Computed values

formula & symmetry & system & functional & remark & result & observed \\
\hline
trigonal CuGeF₆ & P-3, no. 147 & - & r2SCAN & doubtful & volume 12 Å³/atom & - \\
Y3Tl & Pm-3m & +0.75% biaxial strain in the (111) plane & PBEsol & without LO-TO splitting & highest zone-center phonon frequency 172 cm-1 & - \\
BaRhO3 & P63/mmc & - & HSE06 & - & volume 14 Å³/atom & - \\
Y3NbO7 & Cmcm & +2.4% biaxial strain in the (001) plane & HSE06 & - & calculated band gap 4.5 eV & - \\
tetragonal LiCa₂AlSe₄ & I-4, no. 82 & - & r2SCAN & - & hole mass (harmonic mean over directions) 2.015 m_e; shear modulus (Hill average) 8.29 GPa; Young's modulus (Hill average) 22.97 GPa; elastic constant C11 51.64 GPa; elastic constant C12 32.93 GPa & - \\
tetragonal Fe₇Si & I4/mmm, no. 139 & - & LDA & - & elastic constant C13 208.6 GPa; elastic constant C33 367.9 GPa; elastic constant C44 172.4 GPa; largest spin moment on one atom 2.217 μB; magnetocrystalline anisotropy (positive for an easy axis) 0.031 meV/atom; magnetocrystalline anisotropy per volume (positive for an easy axis) 0.481 MJ/m³ & - \\
monoclinic C₂H₁₂N₁₂O₄ & C2/c, no. 15 & - & rVV10 & - & volume 9 Å³/atom & volume = 9.21 Å³/atom (173 K, diffraction) \\
Cu2N2C2SO & Pm & - & rev-vdW-DF2 & - & bulk modulus 14 GPa & - \\
SrY3Mg4 & P4/mmm & - & PET-OMat-S (machine-learned potential) & - & lowest optical phonon at the zone centre (negative if imaginary) 41.22 cm⁻¹ & - \\
monoclinic Mn₂FePtNi₈ & Cm, no. 8 & biaxial ε∥ = -1.6%, (100) plane & HISS & - & density of states within about 0.4 eV of the Fermi level 0.183 states/eV per atom; spin polarisation near the Fermi level 9.22 %; largest spin moment on one atom 3.998 μB & - \\
rhombohedral ordered Sr₀.₅Ca₀.₅O & R-3m, no. 166 & +2% equibiaxial strain in (0001), other strain components zero & r2SCAN+D3(BJ) & - & calculated band gap 3.9 eV & - \\
tetragonal ZrGaNi₆ & P4/mmm, no. 123 & - & MACE-MPA-0 (machine-learned potential) & - & shear modulus (Hill average) 78.28 GPa; Young's modulus (Hill average) 204.7 GPa; elastic constant C11 285.9 GPa; elastic constant C12 102.2 GPa; elastic constant C13 141.6 GPa; elastic constant C33 250.2 GPa & - \\